* Mo3Se8Zr (#164): PBEsol+DMFT largest persistent d-electron local moment in the paramagnet 0.203 μB, largest instantaneous d-shell magnetic moment 1.848 μB, m*/m_band 1.132
* CoRhTa10 (#139): r²SCAN V/N 17.0 A^3/atom
* S4Tl3V (#217): SCAN0 V/N 27.2 A^3/atom [experiment: volume 26.41 Å³/atom (diffraction)]
* Ag2AlGaS3Te (#1): MACE-MPA-0 (machine-learned potential) V/N 24.2 A^3/atom
* In4S3Se (#8): HSE06+D3(BJ) calculated band gap 1.49 eV
* Al4CO4 (#36), +2.25% uniaxial strain along [001]: CHGNet 0.3.0 (machine-learned potential) V/N 12.7 A^3/atom [experiment: unstrained Al4CO4 (Cmc21): volume 12.46 Å³/atom (diffraction)]
* Co3CuN (Pm-3m): SOGGA11 net magnetic moment μ 0.81 μB per atom
* Bi2O6Sr (#162): HSE06 calculated direct band gap 3.009 eV
* BeCu2SnTe4 (#82), -2.4% uniaxial strain along [100], other dimensions held: MACE-MPA-0 (machine-learned potential) lowest ω_opt(Γ) (< 0 if imaginary) 57.93 cm⁻¹
* CuGa2AsTe2 (I-4m2): r²SCAN (remark: doubtful) lattice contribution to the c-axis thermal conductivity at room temperature 9.723 W/(m K)
* S3Se2Zn5 (#8): MACE-MPA-0 (machine-learned potential) E_form -0.77 eV atom⁻¹
* AsCsRb2 (#225): SCAN+rVV10 V/N 38.1 A^3/atom
* alpha-Zr, +1.5% shear strain between [11-20] and [0001]: SCAN+rVV10 density of states within about 0.2 eV of the Fermi energy 0.934 states/eV per atom, average electron speed at the Fermi level 3.278 10⁵ m/s, strain energy 0.393 meV/atom, τ 0.390 GPa
* Ag4SSe3Sn2Te2 (#1): r²SCAN calculated band gap 0.34 eV
* Li2BaCaAs2 (P-3m1): MS1 effective mass of electrons 0.46 m0
* Ga2Pd4ScZn (#123): r2SCAN+D3(BJ)-ATM V/N 14.9 A^3/atom
* Ag3P2Pt3Y2 (#42): WC density of states within about 0.4 eV of the Fermi energy 0.413 states/eV per atom, E_mix (ref. YPt3P and YAg3P, both P4mm) 86.45 meV/atom
* Ge2Pt3SiTi3 (#156): PET-OMat-S (machine-learned potential) lowest ω_opt(Γ) (< 0 if imaginary) 64.34 cm⁻¹, average κL at room temperature 17.99 W/(m K), lattice thermal conductivity perpendicular to the c axis at room temperature 18.48 W/(m K), lattice contribution to the c-axis thermal conductivity at room temperature 17.01 W/(m K), average κL at room temperature (isotopically pure) 18.34 W/(m K)
* Br6LaRbSn (#149): vdW-DF2 (remark: doubtful: it includes the strain energy of another functional's geometry) E_form -1.93 eV atom⁻¹
* LaPdSi (#187): GGA-PBEsol lowest ω_opt(Γ) (< 0 if imaginary) 93.24 cm⁻¹, ab-plane electron-phonon resistivity at room temperature 42.67 micro-ohm cm, c-axis ρe-ph at room temperature 178.0 micro-ohm cm, EPC constant λ 0.969, electron MFP at room temperature 3.051 nm
* FeTi4 (#87): HSEsol calculated band gap 0.00 eV
* NOP (#81): GGA-PBEsol E_form -1.17 eV atom⁻¹ [experiment: NOP (alloy, I-42d): formation enthalpy -371.7 kJ/mol (298 K, high-temperature solution calorimetry in sodium molybdate melt)]
* HgI2 (Cmc21), at 2 GPa: PBEsol+D3(BJ) (remark: doubtful) lowest ω_opt(Γ) (< 0 if imaginary) 28.99 cm⁻¹
* Al3CoPd2 (#164): PET-OMAD-S (machine-learned potential) transverse wave speed cT in a polycrystalline solid 2.373 km/s, elastic-constant Debye temperature TD 337.7 K
* Al2GaIn3Sb6 (#157): GGA-PBEsol aggregate compressional wave velocity VP 3.887 km/s, transverse wave speed cT in a polycrystalline solid 2.143 km/s, elastic-constant Debye temperature TD 224.7 K
* Ba2ZnCd (P4/mmm): vdW-DF2 density of states within about 0.2 eV of the Fermi energy 0.711 states/eV per atom, average electron speed at the Fermi level 5.850 10⁵ m/s, ħω_p (directional average) 4.543 eV, in-plane Drude plasma frequency 4.513 eV, Drude plasma energy ħω_p along the c axis 4.603 eV, bulk resistivity × MFP, basal plane 16.79 10⁻¹⁶ Ω m²
* As7Ga2In5 (#160), on the lattice of In5Ga2P7: r²SCAN calculated direct band gap 0.546 eV
* BrCs4IO (#107): r2SCAN+D3(BJ)-ATM effective mass of electrons 0.40 m0
* KOsF6 (R-3m): HSE06 E_form -2.29 eV atom⁻¹
* AlCsCuF6 (#5), on the lattice of CsAgAlF6: GGA-PBEsol net magnetic moment μ 0.11 μB per atom
* Be3Hg2Se6Zn (#156), on the lattice of Be3Hg2ZnS6: LDA calculated band gap 0.00 eV
* O4ScV (#13), -1.6% uniaxial strain along [010]: r²SCAN (remark: doubtful: two programs disagree under PBEsol) static εr 33.1